Computed values

In3AlN4 (Pm) (+2% uniaxial strain along [100]) was studied in PET-OMAD-S (machine-learned potential), where its cell volume per atom equals 14.3 A^3/atom.
GaInBP₃ (P3m1, #156) was studied in RPBE, where its cell volume per atom equals 20.3 A^3/atom.
Within PET-OMat-S (machine-learned potential), Ni₂PtVSi₄ (Pm, #6) is found to have a cell volume per atom of 13.9 A^3/atom.
hafnium dioxide (P4₂/nmc, #137) (-0.8% uniaxial strain along [100]) was studied in r2SCAN, where its cell volume per atom equals 11.1 A^3/atom. Measurements on unstrained HfO2 (P21/c) find a volume of 11.53 Å³/atom (diffraction).
Within PBE+D3(BJ), BiIn₂F (P4/nmm, #129) (-1.6% biaxial strain in the (001) plane) is found to have a cell volume per atom of 24.8 A^3/atom.
Zn₂HgS₃ (P3m1, #156) was studied in PBEsol, where its cell volume per atom equals 21.2 A^3/atom.
Within PBE, Cd₃S₂Se (P3m1, #156) (-1% biaxial strain in the (0001) plane) is found to have a cell volume per atom of 27.0 A^3/atom.
Within PBEsol+D3(BJ), chalcopyrite copper indium ditelluride is found to have a cell volume per atom of 28.4 A^3/atom. Experiment gives it a volume of 29.33 Å³/atom (diffraction).
CoW₂B₂ (Immm, #71) (at 2 GPa) was studied in PET-MAD-S 1.6 (machine-learned potential), where its cell volume per atom equals 10.1 A^3/atom. Experiment gives CoW2B2 (Immm) at ambient pressure a volume of 10.26 Å³/atom (diffraction).
ZnAg (P4/mmm, #123) was studied in LDA, where its cell volume per atom equals 14.6 A^3/atom. Measurements on ZnAg (Pm-3m) find a volume of 15.72 Å³/atom (diffraction).
Within PBEsol, BaTiIr6Si4 (P6/mmm) is found to have a cell volume per atom of 16.2 A^3/atom.
PbSn3O4 (Cm) was studied in r2SCAN+rVV10, where its cell volume per atom equals 17.8 A^3/atom.
Within LAK, Ti₂PbCaO₆ (P4/mmm, #123) is found to have a cell volume per atom of 12.1 A^3/atom.
α-germanium monotelluride (R3m, #160) was studied in r2SCAN, where its cell volume per atom equals 27.9 A^3/atom. When GeTe (Fm-3m) is measured, the volume is 27.27 Å³/atom (diffraction).
Within SevenNet-0 (machine-learned potential), CsKH6GeO6 (R3) is found to have a cell volume per atom of 11.5 A^3/atom.
rock-salt barium monoselenide (Fm-3m, #225) was studied in PBE+SOC, where its cell volume per atom equals 37.1 A^3/atom. When it is measured, the volume is 35.94 Å³/atom (diffraction).